Computed values

Task: estimate the r²SCAN+rVV10 result for B1 PbTe.
Answer: bulk modulus B 45 GPa
When it is measured, the bulk modulus is 40.9 GPa (cubic, 302 K).

Q: What does HSE give for the neutral carbon vacancy (V_C) (site 2 of 6) in HfSiC2 [P3m1] (36-atom cell)?
A: The theoretical widest DOS gap near the Fermi level EF is 1.006 eV and the theoretical energy of the lowest unoccupied state relative to the highest occupied state is 0.000 eV.

Q: What does PBE+D3(BJ) give for an atomically thin sheet of Sb4Se3Te3 [Pmn2_1] (1 layer)?
A: The cleavage energy Ecl is 0.60 J m⁻².

Task: estimate the GGA-PBEsol result for Li2ZnGeO4 [C2/m].
Answer: theoretical smallest valence-to-conduction band gap at the same k-point 2.836 eV

Task: estimate the GGA-PBE result for Hf substituting for Y in KYC4 [C2/m] (1 in 6).
Answer: lattice parameter along the a axis 8.139 Å, lattice parameter b 3.803 Å, unit-cell parameter c 7.660 Å, average bond length at the dopant site (6 nearest neighbors) 2.329 Å and change in average atomic volume -3.463 %

Task: estimate the GGA-PBE result for the neutral sulfur vacancy (V_S) in ReSTe [I-4m2] (24-atom cell, from the pure elements) (remark: doubtful: it includes the strain energy of another functional's geometry).
Answer: E_f 3.61 eV

Task: estimate the rev-vdW-DF2 result for the (001) face of rocksalt ScN (4.5 Å film).
Answer: electron affinity 3.14 eV

Task: estimate the GGA-PBE result for CsCl-type RuAl.
Answer: lattice parameter along the a axis 3.004 Å, volumetric mass density 7.844 g/cc, average nearest-neighbour interatomic distance 2.602 Å and average bond length from Al to its 8 closest atoms 2.602 Å
When it is measured, a = 2.992 Å (diffraction) and the density is 7.95 g/cm³ (B2).

Q: What does GGA-PBEsol give for a (100) thin film of Pt2Pd3 (about 8 Å thick ({211} on the underlying cubic axes), with Ru for the outermost Pd)?
A: The WF is 5.09 eV.

Q: What does r²SCAN give for SmOCl [P4/nmm]?
A: The E_form is -3.10 eV atom⁻¹.
Experiment gives SmOCl (P4/nmm) a formation enthalpy of -994.9 kJ/mol (powder, average of published experimental values).

Task: estimate the GGA-PBE result for a neutral interstitial nitrogen atom (N_i) in orthorhombic PtSi (32-atom cell).
Answer: D(E) averaged from about 0.4 eV below to about 0.4 eV above EF 0.219 states/eV per atom

Task: estimate the SCAN result for W2PtCuAl8 [P4/mmm].
Answer: D(E) averaged from about 0.4 eV below to about 0.4 eV above EF 0.179 states/eV per atom

Task: estimate the r²SCAN result for Hg4TeS3 [P-43m].
Answer: Hill shear modulus 12.40 GPa, Hill-averaged Young's modulus 34.49 GPa, maximum phonon frequency at Γ (simulation cell) 243.3 1/cm, ΔH_mix relative to HgTe (F-43m) and HgS (F-43m) 24.89 meV/atom, Voigt-Reuss-Hill Poisson ratio ν_VRH 0.391 and longitudinal sound speed in the polycrystalline material 3.027 km s⁻¹

Task: estimate the PBE+D3(BJ) result for Hf3ZrS3Se5 [P3m1].
Answer: lattice parameter along the a axis 3.675 Å and unit-cell parameter c 23.81 Å

Task: estimate the r²SCAN result for the (100) surface of SnGeO4 [I-4m2] (5.9 Å film).
Answer: theoretical smallest valence-to-conduction band gap at the same k-point 2.050 eV

Q: What does r²SCAN+D3(BJ)-ATM give for ZrTaC2 [P4/mmm] (remark: doubtful)?
A: The D(E) averaged from about 0.4 eV below to about 0.4 eV above EF is 0.269 states/eV per atom and the ΔH_mix relative to ZrC (Fm-3m) and TaC (Fm-3m) is -0.611 meV/atom.

Q: What does PBE+D3(BJ) give for MgZnCd3O5 [Cm] (remark: doubtful: it includes the strain energy of another functional's geometry)?
A: The E_form is -1.39 eV atom⁻¹.

Task: estimate the GGA-PBE result for a neutral native magnesium interstitial (Mg_i) in MgZn2S2Se [P3m1] (under +1.5% of biaxial strain in the (0001) plane (on the ordered crystal's own axes), 24-atom cell).
Answer: largest atomic shift in the host crystal 2.504 Å

Q: What does revPBE give for ScInO3 [R3c]?
A: The directional harmonic mean hole mass ⟨1/mh*⟩⁻¹ is 1.894 m₀.

Task: estimate the PBE+D3(BJ) result for an atomically thin sheet of In2SbBi [P4mm] (2 layers).
Answer: average nearest-neighbour interatomic distance 3.009 Å, thickness d from the bottommost to the topmost atom 8.806 Å and average layer spacing d_avg 5.069 Å

Q: What does GGA-PBE give for the neutral platinum vacancy (V_Pt) in Cu6PtGa [P4/mmm] (32-atom cell, from the pure elements)?
A: The E_f is 1.62 eV.

Q: What does DFT-LDA give for an atomically thin sheet of WS2 [P6_3/mmc] (3 layers)?
A: The electron affinity is 4.27 eV.
In experiments on WS2 (R3m), the electron affinity is 3.62 eV (film, 1 layer, inverse photoemission with UPS).

Q: What does r²SCAN give for the (010) face of Li2CuO2 [Immm] (5.6 Å film) (remark: doubtful: it includes the strain energy of another functional's geometry)?
A: The specific surface energy is 0.72 J m⁻².

Q: What does WC give for the (110) face of galena (PbS) (4.2 Å film)?
A: The electron affinity is 2.99 eV.
When PbS (Fm-3m) is measured, the electron affinity is 4.6 eV (300 K).

Task: estimate the HSEsol result for a sheet of AlBN2.
Answer: electron affinity 1.69 eV

Task: estimate the GGA-PBE result for Sn3Ge3N8 [P-6].
Answer: theoretical widest DOS gap near the Fermi level EF 0.757 eV and theoretical energy of the lowest unoccupied state relative to the highest occupied state 0.757 eV

Task: estimate the Stillinger-Weber (force field) result for ZnCdSeTe [Cm].
Answer: V/N 28.0 A^3/atom

Task: estimate the DFT-LDA result for VSb2 [I4/mcm] (remark: doubtful: it includes the strain energy of another functional's geometry).
Answer: E_form -0.08 eV atom⁻¹

Task: estimate the r²SCAN+D3(BJ) result for the (100) surface of Ga4AlP5 [Imm2] (7.8 Å film).
Answer: electron affinity 4.12 eV

Task: estimate the r²SCAN result for the (10-10) face of NiAs-type CrTe [P6_3/mmc] (7.0 Å film) (remark: doubtful: it includes the strain energy of another functional's geometry).
Answer: specific surface energy 0.34 J m⁻²

Q: What does GGA-PBEsol give for the neutral germanium vacancy (V_Ge) (site 1 of 3) in Sn2Ge3Si7 [P3m1] (36-atom cell)?
A: The D(E) averaged from about 0.4 eV below to about 0.4 eV above EF is 0.180 states/eV per atom.

Task: estimate the GGA-PBE result for CaCd2P2 [P-3m1].
Answer: V/N 22.7 A^3/atom
As measured, it has a volume of 22.28 Å³/atom (diffraction).